Simulation summary

We ran BLYP on CsCl-type plutonium telluride and found that its B_0 is 45 GPa. Experiment gives PuTe (Fm-3m) a bulk modulus of 34 GPa (high-pressure X-ray diffraction).
When C6H16I2N2Pd (space group C2/c) (at 3 GPa) is calculated with r2SCAN+rVV10, the average volume per atom is 9.3 Å³ per atom. As measured, C6H16I2N2Pd (C2/c) at ambient pressure has a volume of 10.84 Å³/atom (100 K, diffraction).
We ran r2SCAN on Pb4CdS4Te (space group I4/m) (-0.5% uniaxial strain along [100]) and found that its calculated smallest direct gap is 1.248 eV.
We ran r2SCAN on the hafnium platinum nickel silicide Hf2PtNiSi4 (space group Pm) (-0.75% biaxial strain in the (001) plane) and found that its maximum first-shell bond length around hafnium is 3.638 Å and its strain component in the direction normal to (001) is 0.947 %.
When Hf3Cr2In3 (space group Immm) is calculated with HSE03 (remark: not the ground state), the calculated bandgap is 0.00 eV.
When layered perovskite dipotassium nickel tetrafluoride is calculated with LDA (remark: not the ground state), the largest single-site spin moment (m_max) is 1.572 μ_B. When K2NiF4 (I4/mmm) is measured, the ordered moment is 2 μB (K2NiF4 type, for Ni).
We ran SOGGA11 on the strontium iron oxide Sr2Fe3O5 (space group Cmmm) (spins alternating (001) planes) and found that its calculated bandgap is 0.00 eV.
We ran r2SCAN on the barium strontium tin oxide Ba2SrSn2O7 (space group I4/mmm) and found that its average volume per atom is 15.2 Å³ per atom.
We ran PBEsol+SOC on CsCl-type CoFe and found that its total magnetic moment per atom is 2.24 μB per atom. Experiment gives it a saturation moment per atom of 2.5 μB (ordered CsCl type, 298 K, atomically ordered, approximate value).
When ScCuP2Se6 (space group P-31c) is calculated with rev-vdW-DF2, the harmonic average of the effective mass of holes over crystal directions is 1.027 m_0.
When Zr2CoRh intermetallic (space group Cmmm) is calculated with WC, the DOS near E_F (about ±0.2 eV) is 0.906 states/eV per atom.
When BeMgGe2As4 (space group I-42m) is calculated with PET-MAD-S 1.6 (machine-learned potential), the lowest zone-centre optic mode frequency (negative when imaginary) is 87.29 cm-1.
We ran PBE0 on OsF2I2 (space group Cmmm) and found that its total magnetic moment per atom is 0.00 μB per atom.
We ran PBEsol on Hf6CuAuAl4 intermetallic (space group I4/mmm) and found that its DOS near E_F (about ±0.4 eV) is 0.697 states/eV per atom.
When Pt3Zn2Sn intermetallic (space group P-3m1) (on the lattice of Co3Zn2Sn) is calculated with PBEsol, the DOS near E_F (about ±0.2 eV) is 0.330 states/eV per atom.
When AsSe (space group P21/c) (+2% uniaxial strain along [010], other dimensions held) is calculated with rev-vdW-DF2, the m_e* is 0.54 m_0.